Calculated properties

Q: What does HSE06 give for YAl2 [P6/mmm] (+1% biaxial strain in the (0001) plane) (remark: without LO-TO splitting)?
A: The top zone-centre optical mode is 350 cm^-1.

Q: What does HSE06 give for BaSbO₃ [R-3]?
A: The lowest ω_opt(Γ) (< 0 if imaginary) is 14.80 cm^-1.

Task: estimate the HSE06 result for Zr₂In [P6₃/mmc].
Answer: elastic constant C33 209.9 GPa, elastic constant C44 53.11 GPa, isotropic Poisson ratio (VRH) 0.287, polycrystalline longitudinal elastic wave velocity v_l 4.876 km s⁻¹, transverse acoustic velocity v_T in polycrystalline form 2.666 km s⁻¹ and Debye temperature from elastic constants 314.6 K

Task: estimate the N12 result for Ta₅WN₆ [P-6].
Answer: volume 11.0 Å^3/atom

Task: estimate the PBEsol result for NaCl-type strontium selenide.
Answer: volume 29.7 Å^3/atom
As measured, it has a volume of 30.23 Å³/atom (diffraction).

Q: What does evGW0@r2SCAN give for Cu₂TlAlSe₂S₂ [P1]?
A: The theoretical electronic band gap is 0.50 eV.

Task: estimate the PBEsol result for HgCdSTe [P3m1] (remark: doubtful).
Answer: κ_l,avg (300 K) 1.108 W m-1 K-1, κ_L perpendicular to c at room temperature 1.212 W m-1 K-1, lattice thermal conductivity κ_L along c at room temperature 0.898 W m-1 K-1 and κ_l,avg (300 K, no isotope scattering) 1.114 W m-1 K-1

Q: What does HSE06 give for HgZnSSe [P6₃mc] (remark: without LO-TO splitting)?
A: The top zone-centre optical mode is 323 cm^-1.

Q: What does evGW0@r2SCAN give for Li₃Zr₃PdPt₂Ga₃ [Imm2]?
A: The theoretical electronic band gap is 1.55 eV.

Task: estimate the PBEsol result for AgBSe₂ [C2/m].
Answer: electronic DOS in a window of about ±0.4 eV centered on the Fermi energy 0.283 states/eV per atom, polycrystalline shear modulus in the Voigt-Reuss-Hill approximation 19.69 GPa, Young's modulus E in the Hill approximation 52.09 GPa, frequency of the highest optical mode at Γ in the computed cell 995.5 cm^-1, isotropic Poisson ratio (VRH) 0.323 and polycrystalline longitudinal elastic wave velocity v_l 3.589 km s⁻¹

Q: What does HSE06 give for Ag₂C [Fm-3m]?
A: The theoretical electronic band gap is 0.00 eV.

Task: estimate the MACE-MPA-0 (machine-learned potential) result for Pt₂Cu₃ [C2/m].
Answer: enthalpy of formation -0.12 eV/atom